Calculated properties

Calculations on orthorhombic NbAg$_3$Se$_2$Te$_2$ (Cmm2) with evGW0@r²SCAN yield a computed direct band gap of 2.709 eV.
In the lab, unstrained BaFBr (P4/nmm) shows an optical gap of 7.6 eV (excitation spectrum threshold). Calculations on hexagonal BaFBr (P-6m2) (fixed BaFI cell) with LDA yield a computed direct band gap of 4.260 eV.